Compound & Space group & Case & experiment & Functional & Remark & Result \\
\hline
cubic MnFePd$_{6}$ & Fm$\bar{3}$m & - & - & DFT-PBE & - & a 7.811 Å; calculated density 10.44 g/cm³; average nearest-neighbor distance ⟨d$_{NN}$⟩ 2.762 Å \\
ScGe2NbO8 & I-4 & +2% uniaxial strain along [001] & - & DFT-PBEsol & - & a 4.773 Å; unit-cell edge length c 10.62 Å; calculated density 5.643 g/cm³; average nearest-neighbor distance ⟨d$_{NN}$⟩ 1.830 Å; distance from niobium to the closest atom in its first coordination shell 2.011 Å; longest center-to-vertex distance in the Nb coordination polyhedron 2.232 Å \\
anti-Ruddlesden-Popper Ca$_{4}$P$_{2}$O & - & - & a = 4.497 Å & DFT-PBEsol & - & a 4.458 Å; unit-cell edge length c 14.92 Å; calculated density 2.669 g/cm³; average nearest-neighbor distance ⟨d$_{NN}$⟩ 2.507 Å; distance from calcium to the closest atom in its first coordination shell 2.229 Å; longest center-to-vertex distance in the Ca coordination polyhedron 2.845 Å \\
tetragonal ordered Hf$_{0.75}$Zr$_{0.25}$O$_{2}$ & P$\bar{4}$m2 & - & - & DFT (r2SCAN) & - & a 3.571 Å; unit-cell edge length c 10.38 Å; calculated density 9.471 g/cm³; average nearest-neighbor distance ⟨d$_{NN}$⟩ 2.057 Å; distance from oxygen to the closest atom in its first coordination shell 2.054 Å; longest center-to-vertex distance in the O coordination polyhedron 2.067 Å \\
Hf2Zr2CN3 & Imm2 & -2% biaxial strain in the (010) plane & - & DFT-PBEsol & - & a 4.457 Å; unit cell dimension b 4.585 Å; unit-cell edge length c 8.942 Å; calculated density 10.79 g/cm³; average nearest-neighbor distance ⟨d$_{NN}$⟩ 2.210 Å; distance from carbon to the closest atom in its first coordination shell 2.192 Å \\
monoclinic NbTi$_{3}$O$_{8}$ & C2/m & -1.2% equibiaxial strain in (001) & - & DFT-PBE & - & a 9.300 Å; unit cell dimension b 5.913 Å; unit-cell edge length c 4.774 Å; calculated density 4.612 g/cm³; average nearest-neighbor distance ⟨d$_{NN}$⟩ 1.976 Å; distance from niobium to the closest atom in its first coordination shell 1.994 Å \\
ordered As$_{2}$Se$_{1.5}$S$_{1.5}$ & - & atomically thin sheet & - & DFT-PBE & doubtful & a 4.534 Å \\
HgZnS2 & R3m & - & - & DFT-PBEsol & - & a 3.956 Å; unit-cell edge length c 19.66 Å; calculated density 6.170 g/cm³; average nearest-neighbor distance ⟨d$_{NN}$⟩ 2.376 Å; distance from zinc to the closest atom in its first coordination shell 2.306 Å; longest center-to-vertex distance in the Zn coordination polyhedron 2.384 Å \\
monoclinic SnSi$_{2}$O$_{6}$ & C2 & uniaxial [100] strain of -0.5% & - & DFT-PBE & - & a 9.316 Å; unit cell dimension b 4.967 Å; unit-cell edge length c 5.776 Å; calculated density 3.366 g/cm³; average nearest-neighbor distance ⟨d$_{NN}$⟩ 1.669 Å; distance from silicon to the closest atom in its first coordination shell 1.630 Å \\
tetragonal niobium arsenide & I4$_{1}$md & +1% equibiaxial strain in (001) & unstrained NbAs (tetragonal, I41md): a = 3.454, c = 11.684 Å (powder, 300 K, synchrotron XRD), density = 7.93 g/cm³ & DFT-PBEsol & - & a 3.473 Å; unit-cell edge length c 11.48 Å; calculated density 8.049 g/cm³; average nearest-neighbor distance ⟨d$_{NN}$⟩ 2.609 Å; distance from arsenic to the closest atom in its first coordination shell 2.609 Å; longest center-to-vertex distance in the As coordination polyhedron 2.624 Å \\
trigonal ordered In$_{0.5}$Ga$_{0.25}$Al$_{0.25}$O & P$\bar{3}$1m & -0.5% equibiaxial strain in (0001) & - & DFT-PBE & - & a 5.148 Å; unit-cell edge length c 13.16 Å; calculated density 6.439 g/cm³; average nearest-neighbor distance ⟨d$_{NN}$⟩ 2.043 Å; distance from indium to the closest atom in its first coordination shell 2.290 Å; longest center-to-vertex distance in the In coordination polyhedron 2.293 Å \\
ReSTe & R3m & at 3 GPa & - & PBE+D3(BJ) & - & a 3.198 Å; unit-cell edge length c 19.13 Å; calculated density 10.17 g/cm³; average nearest-neighbor distance ⟨d$_{NN}$⟩ 2.487 Å; distance from sulfur to the closest atom in its first coordination shell 2.344 Å; longest center-to-vertex distance in the S coordination polyhedron 2.344 Å \\
GeSi9C2 & Cm & +3% biaxial strain in the (010) plane & - & DFT (r2SCAN) & - & a 19.25 Å; unit cell dimension b 3.536 Å; unit-cell edge length c 6.474 Å; calculated density 2.791 g/cm³; average nearest-neighbor distance ⟨d$_{NN}$⟩ 2.113 Å; distance from carbon to the closest atom in its first coordination shell 1.966 Å \\
rhombohedral ordered CdSn$_{0.5}$Ge$_{0.5}$O$_{3}$ & R3 & +1% equibiaxial strain in (0001) & - & DFT-PBE & - & a 5.538 Å; unit-cell edge length c 13.54 Å; calculated density 7.093 g/cm³; average nearest-neighbor distance ⟨d$_{NN}$⟩ 2.023 Å; distance from germanium to the closest atom in its first coordination shell 1.933 Å; longest center-to-vertex distance in the Ge coordination polyhedron 1.976 Å \\
hexagonal ReAsF & P$\bar{6}$m2 & under 1 GPa pressure & - & PBE+D3(BJ) & - & a 2.818 Å; unit-cell edge length c 12.63 Å; calculated density 10.71 g/cm³; average nearest-neighbor distance ⟨d$_{NN}$⟩ 2.481 Å; distance from fluorine to the closest atom in its first coordination shell 2.376 Å; longest center-to-vertex distance in the F coordination polyhedron 2.376 Å \\
B2 AuCd & Pm$\bar{3}$m & - & a = 3.34 Å (CsCl type); AuCd (trigonal, P31m): density = 14.02 g/cm³ (298 K, X-ray density, X-ray diffraction) & DFT-PBE & - & a 3.387 Å; calculated density 13.23 g/cm³; average nearest-neighbor distance ⟨d$_{NN}$⟩ 2.933 Å \\
cubic Mn$_{3}$Ga & Pm$\bar{3}$n & uniaxial [111] strain of +1% & unstrained Mn3Ga (tetragonal, I4/mmm): density = 7184 kg/m³ (300 K, from X-ray cell) & DFT-PBEsol & - & a 4.484 Å; calculated density 8.641 g/cm³; average nearest-neighbor distance ⟨d$_{NN}$⟩ 2.307 Å; distance from gallium to the closest atom in its first coordination shell 2.503 Å; longest center-to-vertex distance in the Ga coordination polyhedron 2.510 Å; strain averaged over the two transverse directions -0.354 % \\
orthorhombic K$_{2}$FeGaAs$_{2}$ & Cmce & - & - & DFT-PBE & - & a 11.72 Å; unit cell dimension b 21.83 Å; unit-cell edge length c 5.698 Å \\
chalcopyrite silver indium selenide & - & - & a = 6.102, c = 11.69 Å (chalcopyrite, 298 K), density = 5.81 g/cm³ (chalcopyrite, X-ray) & DFT-PBEsol & - & a 6.062 Å; unit-cell edge length c 11.88 Å; calculated density 5.791 g/cm³; average nearest-neighbor distance ⟨d$_{NN}$⟩ 2.607 Å; distance from silver to the closest atom in its first coordination shell 2.606 Å; longest center-to-vertex distance in the Ag coordination polyhedron 2.606 Å \\
orthorhombic ordered Ga$_{0.5}$Al$_{0.5}$BSb$_{2}$ & Pmm2 & - & - & DFT-PBEsol & - & a 3.668 Å; unit cell dimension b 5.249 Å; unit-cell edge length c 9.590 Å; calculated density 5.444 g/cm³; average nearest-neighbor distance ⟨d$_{NN}$⟩ 2.484 Å \\
trigonal SnNCl & P3m1 & uniaxial [1$\bar{1}$00] strain of -2% & - & PBE+D3(BJ) & - & a 3.372 Å; unit-cell edge length c 5.545 Å; calculated density 5.036 g/cm³; average nearest-neighbor distance ⟨d$_{NN}$⟩ 2.255 Å; distance from chlorine to the closest atom in its first coordination shell 2.620 Å; longest center-to-vertex distance in the Cl coordination polyhedron 2.854 Å \\
hexagonal indium monosulfide & P6$_{3}$/mmc & initial symmetry P63/mmc & InS (Pnnm): density = 5.18 g/cm³ & PBE+D3(BJ) & - & a 3.869 Å; unit-cell edge length c 16.12 Å; calculated density 4.668 g/cm³; average nearest-neighbor distance ⟨d$_{NN}$⟩ 2.528 Å; minimum pair distance r$_{min}$ around In sites 2.528 Å \\
trigonal In$_{2}$AlP$_{3}$ & P3m1 & +1% equibiaxial strain in (11$\bar{2}$0) & - & DFT-PBE & - & a 4.127 Å; unit-cell edge length c 10.17 Å; calculated density 3.901 g/cm³; average nearest-neighbor distance ⟨d$_{NN}$⟩ 2.483 Å; distance from indium to the closest atom in its first coordination shell 2.550 Å; longest center-to-vertex distance in the In coordination polyhedron 2.605 Å \\
monoclinic HfTi$_{2}$NiSi$_{4}$ & Pm & -2% equibiaxial strain in (010) & - & DFT-PBEsol & - & a 4.949 Å; unit cell dimension b 3.756 Å; unit-cell edge length c 6.115 Å; calculated density 6.561 g/cm³; average nearest-neighbor distance ⟨d$_{NN}$⟩ 2.433 Å; distance from titanium to the closest atom in its first coordination shell 2.502 Å \\
Cu2MgHfO4 & P-3m1 & - & - & DFT-PBEsol & - & a 3.264 Å; unit-cell edge length c 11.04 Å; calculated density 6.418 g/cm³; average nearest-neighbor distance ⟨d$_{NN}$⟩ 1.863 Å \\
tetragonal Cs$_{2}$CaSnBr$_{6}$ & P4/mmm & under 0.5 GPa pressure & - & DFT-PBE & - & a 5.798 Å; unit-cell edge length c 11.60 Å; calculated density 3.851 g/cm³; average nearest-neighbor distance ⟨d$_{NN}$⟩ 3.119 Å; distance from tin to the closest atom in its first coordination shell 2.899 Å; longest center-to-vertex distance in the Sn coordination polyhedron 2.949 Å \\
monoclinic CsLiCoF$_{4}$ & P2$_{1}$/c & - & - & PBE+U & - & a 5.790 Å; unit cell dimension b 9.377 Å; unit-cell edge length c 11.43 Å; ∠(a, c) of the conventional cell 119.9 ° \\
Cu2Mn2AsSb & P4mm & -2.4% uniaxial strain along [001] & - & DFT-PBEsol & not the ground state & a 3.846 Å; unit-cell edge length c 6.170 Å; calculated density 7.891 g/cm³; average nearest-neighbor distance ⟨d$_{NN}$⟩ 2.537 Å; distance from manganese to the closest atom in its first coordination shell 2.464 Å; longest center-to-vertex distance in the Mn coordination polyhedron 2.795 Å \\
trigonal ZrSSe & P3m1 & uniaxial [11$\bar{2}$0] strain of -2.4% & - & PBE+D3(BJ) & - & a 3.678 Å; unit-cell edge length c 5.906 Å; calculated density 4.927 g/cm³; average nearest-neighbor distance ⟨d$_{NN}$⟩ 2.586 Å; distance from zirconium to the closest atom in its first coordination shell 2.540 Å; longest center-to-vertex distance in the Zr coordination polyhedron 2.701 Å \\
monoclinic ordered Ga$_{0.5}$Al$_{0.5}$Sb & C2/m & -1% equibiaxial strain in (001) & - & DFT (r2SCAN) & - & a 6.512 Å; unit cell dimension b 4.959 Å; unit-cell edge length c 6.546 Å; calculated density 6.152 g/cm³; average nearest-neighbor distance ⟨d$_{NN}$⟩ 2.809 Å; distance from antimony to the closest atom in its first coordination shell 2.788 Å \\
D022 niobium trialuminide & - & - & a = 3.842, c = 8.604 Å (D0_22, polycrystal, about 0.6 at.% Ni dissolved, X-ray diffraction); NbAl3 (DO22, I4/mmm): density = 4.5 g/cm³ (approximate) & DFT-PBEsol & - & a 3.826 Å; unit-cell edge length c 8.572 Å; calculated density 4.602 g/cm³; average nearest-neighbor distance ⟨d$_{NN}$⟩ 2.705 Å; distance from aluminum to the closest atom in its first coordination shell 2.705 Å; longest center-to-vertex distance in the Al coordination polyhedron 2.873 Å \\
cubic Na$_{6}$MnCl$_{8}$ & Fm$\bar{3}$m & - & a = 11.227 Å (Mg6MnO8 type, powder, 300 K, X-ray and neutron diffraction) & DFT-PBEsol & - & a 11.15 Å; calculated density 2.285 g/cm³; average nearest-neighbor distance ⟨d$_{NN}$⟩ 2.665 Å; distance from manganese to the closest atom in its first coordination shell 2.526 Å; longest center-to-vertex distance in the Mn coordination polyhedron 2.526 Å \\